cubic nickel (Ni) (space group Fm-3m) | DFT (LDA) | elastic constant C12: 210.8 GPa | elastic constant C44: 159.6 GPa | largest spin moment on one atom: 0.635 μB | Poisson's ratio (Hill average): 0.306 | longitudinal speed of sound in a polycrystal: 6.502 km/s | transverse speed of sound in a polycrystal: 3.438 km/s; vs experiment: C12 = 150 GPa (10 MHz pulse-echo), C44 = 125 GPa (cubic, single crystal, 298 K), ordered moment = 0.6 μB (fcc, for Ni, 0 K, neutron diffraction), Poisson's ratio = 0.31 (polycrystal, 295 K), longitudinal speed of sound = 5.6 km/s (approximate), transverse speed of sound = 3 km/s (polycrystal, 295 K)